Tl4Bi2S5 (Pnma): theory against experiment

Volume: calculated: r2SCAN+rVV10 27.2 Å³/atom | lab: 27.10 Å³/atom (diffraction)